At the r2SCAN0 level, beryllonite (sodium beryllium phosphate) (P2_1/c) shows a formation energy from the elements of -2.7 eV atom⁻¹.

Experimentally, ZrNi (Cmcm) has a formation enthalpy of -101 kJ/mol (298 K, direct synthesis calorimetry). According to DFT-HSE06, B33 ZrNi (Cmcm) has a formation energy from the elements of -0.4 eV atom⁻¹.

According to HSE06, corrected for spin-orbit coupling, hP12-tungsten diboride (P6_3/mmc) has a formation energy from the elements of -0.3 eV atom⁻¹.

At the optB88-vdW level, La4Cu6MnS10 (P-1) shows a formation energy from the elements of -1.3 eV atom⁻¹.

As measured, CdSO4 (Pmn21) has a formation enthalpy of -933.2 kJ/mol (powder, standard thermochemical table). According to revPBE, α-cadmium sulfate has a formation energy from the elements of -1.2 eV atom⁻¹.

In the lab, BeI2 (phase not stated) shows a formation enthalpy of -188.7 kJ/mol, or -0.6519 eV/atom (298 K). According to vdW-DF2, beta-beryllium iodide has a formation energy from the elements of -0.6 eV atom⁻¹.

According to r2SCAN+rVV10, corrected for spin-orbit coupling, Tl3VS4 (I-43m) has a formation energy from the elements of -0.7 eV atom⁻¹.

At the vdW-DF3-opt2 level, iridarsenite (iridium diarsenide) (P2_1/c) shows a formation energy from the elements of -0.5 eV atom⁻¹.